Computed values

Compound & Symmetry & Case & Method & Remark & Result & measured \\
\hline
TaWV2P4 & Fmm2 & - & DFT (r2SCAN) & - & EPC constant λ 0.242; electron mean free path at room temperature 8.278 nm & - \\
Cs$_{6}$H$_{4}$IBr & C2/m, No. 12 & - & MS-B86bl & - & CBM effective mass 0.54 mₑ & - \\
Hg4ZnS3Se2 & R3m & on the lattice of Cd4ZnS3Se2 & DFT (r2SCAN) & - & average nearest-neighbor distance ⟨d$_{NN}$⟩ 2.496 Å; mean bond length between the Hg site and its 4 nearest neighbours 2.575 Å & - \\
Sr$_{2}$MgSe$_{3}$ & Immm, No. 71 & - & TASK & - & strong-absorption onset (α = 10 μm⁻¹) 4.668 eV; spectral reflectance at 589 nm 12.81 %; index of refraction at 589 nm 2.115; extinction coefficient at 589 nm 0.000; index of refraction at 193 nm 2.431; extinction coefficient at 193 nm 1.034 & - \\
MgCu$_{2}$HfTe$_{4}$ & I$\bar{4}$2m, No. 121 & -3% biaxial strain in the (001) plane, other dimensions held & DFT (r2SCAN) & - & computed E$_{g}$ (direct) 1.010 eV & - \\
BaCaSr$_{2}$Au$_{8}$ & C2/m, No. 12 & - & DFT-PBEsol & - & average volume per atom 24.4 A^3/atom & - \\
Rb2NaAgTiS4 & C222 & on the lattice of Rb2NaAgTiSe4 & DFT-PBEsol & - & lowest zone-centre optic mode frequency (negative when imaginary) 12.56 cm^-1; ⟨ε$_{∞}$⟩ 3.868; directionally averaged long-wavelength refractive index 1.967 & - \\
Ag4Au2TaNbSe8 & P-4m2 & - & PET-MAD-S 1.6 (machine-learned potential) & - & C44 9.48 GPa; highest Gamma-point phonon wavenumber of the calculated cell 282.9 cm^-1; Poisson's ratio ν$_{H}$ in the Hill approximation 0.267; polycrystalline longitudinal sound velocity 2.636 km s⁻¹; transverse acoustic velocity v$_{T}$ in polycrystalline form 1.485 km s⁻¹; Debye characteristic temperature from elastic data 159.7 K & - \\
fluorite CdF2 & Fm-3m & - & BEEF-vdW & - & average volume per atom 14.1 A^3/atom & volume = 13.03 Å³/atom (diffraction) \\
Ti$_{3}$Pd$_{5}$ & P4/mmm, No. 123 & -1.5% biaxial strain in the (001) plane & MACE-MPA-0 (machine-learned potential) & - & total energy per atom referenced to zero strain 4.660 meV/atom; ⟨σ$_{∥}$⟩ (tension positive) -3.088 GPa & - \\
InCdBiCl6 & P312 & - & DFT-PBEsol & - & Debye characteristic temperature from elastic data 127.8 K & - \\
LaTlO3 & P63/mmc & - & r2SCAN+D3(BJ) & - & CBM effective mass 0.39 mₑ & - \\
Ba$_{3}$HfSn$_{2}$O$_{9}$ & P$\bar{3}$m1, No. 164 & - & LDA+U & - & CBM effective mass 0.31 mₑ & - \\
D022 MoNi$_{3}$ & - & - & DFT (r2SCAN) & - & lowest zone-centre optic mode frequency (negative when imaginary) 195.3 cm^-1 & - \\
Zr$_{2}$CO & R$\bar{3}$m, No. 166 & at 2 GPa & DFT-PBEsol & - & average volume per atom 12.2 A^3/atom & - \\
SrTeO$_{4}$ & R$\bar{3}$m, No. 166 & - & DFT (r2SCAN) & - & E$_{form}$ -1.63 eV atom⁻¹ & - \\
RuTi & R-3m & - & PET-OMAD-S (machine-learned potential) & - & average volume per atom 14.1 A^3/atom & RuTi (Pm-3m): volume = 14.47 Å³/atom (diffraction) \\
ZrSnO$_{4}$ & Cmmm, No. 65 & - & DFT (LDA) & doubtful: it includes the strain energy of another functional's geometry & E$_{form}$ -2.85 eV atom⁻¹ & - \\
Ca$_{2}$HgI$_{4}$ & R$\bar{3}$m, No. 166 & - & r2SCAN+rVV10 & without LO-TO splitting & highest optical phonon frequency at Γ 231 cm^-1 & - \\
ZnSc$_{4}$As$_{4}$S & R3m, No. 160 & - & PET-OMat-S (machine-learned potential) & - & K$_{0}$ 52 GPa & - \\
Ta$_{2}$WVC$_{4}$ & Amm2, No. 38 & - & PET-OMat-S (machine-learned potential) & - & E$_{form}$ -0.21 eV atom⁻¹ & - \\
Ca$_{2}$NI & P6$_{3}$/mmc, No. 194 & at 1.5 GPa & DFT-PBEsol & - & lowest zone-centre optic mode frequency (negative when imaginary) 55.32 cm^-1; ⟨ε$_{∞}$⟩ 5.913; directionally averaged long-wavelength refractive index 2.432; signed birefringence (n$_{ε}$ − n$_{ω}$) 0.014 & - \\
AgIn3As2S2 & P-4m2 & at 3 GPa & DFT (r2SCAN) & without LO-TO splitting & highest optical phonon frequency at Γ 304 cm^-1 & - \\
YZrGe & P4/nmm, No. 129 & - & r2SCAN+SOC & - & D(E) averaged from about 0.2 eV below to about 0.2 eV above E$_{F}$ 0.702 states/eV per atom & - \\